Calculated properties

Calculations on vysotskite (palladium monosulfide) with r2SCAN meta-GGA yield a lattice constant a of 6.478 Å and a lattice constant c of 6.631 Å. In experiments on it, a = 6.43, c = 6.63 Å (tetragonal). Calculations on RbTi2(PO4)3 [R-3c] with revPBE yield a lattice constant a of 8.500 Å and a lattice constant c of 23.939 Å. When RbTi2(PO4)3 (R-3c) is measured, a = 8.29, c = 23.53 Å (295 K, diffraction).